formula & symmetry & system & expt. & method & remark & result \\
\hline
Mg4ZnNi3O8 & P-6m2 & - & - & r2SCAN & - & calculated bandgap energy 1.1 eV \\
Bi2GeO5 & Cm & N_O (site 3 of 4), 1 out of 20 & Bi2GeO5 (orthorhombic, Cmc21): optical gap 3.35 eV (powder, nanostructure, from absorption edge near 370 nm, nanosheet microflowers, UV-vis diffuse reflectance) & HSE06 & - & calculated widest gap in the density of states around E_F 1.756 eV; calculated energy of the lowest unoccupied state relative to the highest occupied state 0.494 eV; total spin moment m_s of the cell 1 Bohr magnetons; largest on-site spin moment 0.482 Bohr magnetons \\
SrMgTiPt2 & I-4m2 & (100) surface, 6.4 Å slab & - & HSE06 & - & calculated bandgap energy 0.0 eV \\
SrZn2As2 & I4/mmm & (100) surface, 8.0 Å slab & - & PBEsol & doubtful: the gap is so narrow that the bands may be crossed or inverted & calculated min. direct gap 0.071 eV \\
SnPtO4 & Cmmm & - & - & optB88-vdW & doubtful: it includes the strain energy of another functional's geometry & heat of formation -1.1 eV per atom \\
ZrTaC2 & P3m1 & neutral V_Zr (site 3 of 3), 36-site supercell & - & PBEsol & - & density of electronic states g(E) within roughly 0.4 eV on either side of the Fermi level 0.281 states/eV per atom \\
Ba2Pd3AuSn4 & P-4m2 & neutral Pd_i, 30-site supercell & - & HISS & - & density of electronic states g(E) within roughly 0.4 eV on either side of the Fermi level 0.393 states/eV per atom \\
TiMo2S5Se & - & sheet & - & HSE06 & doubtful & electron affinity χ 5.8 eV \\
Ti5AlSb2 & C2/c & neutral V_Al, 32-atom supercell, referenced to the pure elements & - & PET-MAD-S 1.6 (machine-learned potential) & - & defect formation enthalpy ΔH_f 3.1 eV \\
Au2Zn3 & P-3m1 & (11-20) surface, 8.6 Å slab & - & r2SCAN & - & surface energy γ 0.9 J m-2 \\
MnFeAl2 & Fm-3m & - & - & optPBE-vdW & - & density of electronic states g(E) within roughly 0.2 eV on either side of the Fermi level 1.190 states/eV per atom; Fermi-surface average of v_F 2.061 10⁵ m/s; spin polarization near E_F -82.67 %; largest on-site spin moment 2.212 Bohr magnetons \\
IrGaAl4 & I41/amd & (010) surface, 6.3 Å slab & - & HSE06 & - & electron work function 4.5 eV \\
CaZn4Al2 & I4/mmm & (101) surface, 12.3 Å slab & - & optB88-vdW & - & electron work function 4.5 eV \\
Ca3VN3 & Cmcm & (001) surface, 12.5 Å slab & - & r2SCAN & - & surface energy γ 1.0 J m-2 \\
Ta2PdS6 & C2/m & In substituting for Pd, 1 in 5 & - & r²SCAN+rVV10 & - & density of electronic states g(E) within roughly 0.4 eV on either side of the Fermi level 0.106 states/eV per atom \\
Ag3AuSe2 & R32 & - & Ag3AuSe2 (I4132): formation enthalpy -77.17 kJ/mol (powder, 298.15 K, EMF of solid-state galvanic cells) & PET-OMAD-S (machine-learned potential) & - & heat of formation 0.0 eV per atom \\